Simulation summary

* Rh2Zr3Cd in Fmmm: r²SCAN (remark: without LO-TO splitting) top optical phonon 228 cm⁻¹
* AgAl7 intermetallic in P4/mmm: PET-OMat-S (machine-learned potential) (remark: without LO-TO splitting) top optical phonon 300 cm⁻¹
* ZrAg5 in Cmmm: PET-OMat-S (machine-learned potential) (remark: without LO-TO splitting) top optical phonon 165 cm⁻¹
* Ag3SiF7 in Cm, +3% (100) biaxial strain: PBEsol (remark: without LO-TO splitting) top optical phonon 685 cm⁻¹
* YNiB2 in Amm2, at 2 GPa: PBEsol (remark: without LO-TO splitting) top optical phonon 1020 cm⁻¹
* ZrAgInSn intermetallic in Pmmm: PET-OMAD-S (machine-learned potential) (remark: without LO-TO splitting) top optical phonon 200 cm⁻¹
* In2Al2PAs3 in P-4m2, -1% (110) biaxial strain: rev-vdW-DF2 (remark: without LO-TO splitting) top optical phonon 364 cm⁻¹
* strontium phosphide (SrP) in Immm: vdW-DF3-opt2 (remark: without LO-TO splitting) top optical phonon 415 cm⁻¹
* Hf2MoCu intermetallic in P4/mmm: PET-MAD-S 1.6 (machine-learned potential) (remark: without LO-TO splitting) top optical phonon 200 cm⁻¹
* NiSnF6 in R-3, -3% uniaxial strain along [0001]: PBEsol (remark: without LO-TO splitting) top optical phonon 581 cm⁻¹
* Ga4As3Bi in P-43m: PBEsol (remark: without LO-TO splitting) top optical phonon 242 cm⁻¹
* silver zinc scandium selenide (AgZnScSe3) in Cm: HSE06 (remark: without LO-TO splitting) top optical phonon 296 cm⁻¹
* barium gallate in P21, lattice fixed to that of SrGa2O4: r²SCAN (remark: without LO-TO splitting) top optical phonon 839 cm⁻¹
* ceria (CeO2) in Fm-3m, +0.8% uniaxial strain along [110]: r²SCAN (remark: without LO-TO splitting) top optical phonon 436 cm⁻¹ [measured: unstrained CeO2 (cubic fluorite, Fm-3m): highest zone-centre phonon = 464 cm⁻¹ (ceramic, 300 K, Raman scattering)]
* SnPb3CGe3 in P3m1: r²SCAN (remark: without LO-TO splitting) top optical phonon 454 cm⁻¹
* ordered Hg0.25Zn0.75Te in R3m: r²SCAN (remark: without LO-TO splitting) top optical phonon 191 cm⁻¹